Calculated properties

Crystal, Symmetry, System, Theory, Remark, Result, measured
Hf2IrAg, P4/mmm, -, r²SCAN, -, density of states within about 0.2 eV of the Fermi level 0.659 states/eV per atom; mean Fermi velocity 3.986 10⁵ m/s, -
intermetallic Pt₈PdAu₃, C2/m, -, MACE-MPA-0 (machine-learned potential), -, formation energy 0.03 eV/atom, -
La4Zn3Ga, R-3m, -, HSE06, without LO-TO splitting, highest zone-center phonon 123 cm-1, -
ZrSi2-type HfGe₂, -, ε_biax = -0.75% in the (001) plane, PBEsol, -, volume 17.2 Å³/atom, unstrained HfGe2 (Cmcm): volume = 18.03 Å³/atom (diffraction)
Mn₅S₄Se, Cm, in the unit cell of Cd₅S₄Se, PBEsol, -, lowest optical phonon at the zone centre (negative if imaginary) 65.98 cm⁻¹, -
TlSeO3F, P21/m, -, N12, -, hole mass (harmonic mean over directions) 1.577 m_e, -
ilmenite CdSnO₃, -, -, AK13, -, computed smallest direct gap 2.463 eV, band gap = 3.07 eV (ilmenite)
CuAgZnSiTe₄, I4̄, -, r²SCAN, -, volume 28.2 Å³/atom, -